DFT results

| Compound | Symmetry | Case | measured | Functional | Result |
|---|---|---|---|---|---|
| trigonal Nb3 Os2 Re1 | P-3m1 | spin-restricted | - | r2SCAN | volume per atom 16.1 Å³ per atom |
| hexagonal I3 Li1 | P-62m | - | - | r2SCAN+D4 | density ρ 4.13 g/cm3; energy relative to the most stable decomposition products 108 meV/atom; DOS(EF) 0.14 per eV per atom |
| fluorite-type LaH2 | - | - | resistivity 30 μΩ cm (295 K) | r2SCAN | intrinsic resistivity at 300 K 21.1 micro-ohm cm |
| SrRh2B2 | Fddd | - | - | r2SCAN | solar absorption efficiency of a flat surface 51 %; plasmonic quality factor −ε1/ε2 at 532 nm 0.00; reflectance at 532 nm 49 %; visible light transmittance of a film 10 nm thick 24 %; polarization contrast in reflectance at 532 nm 6 points |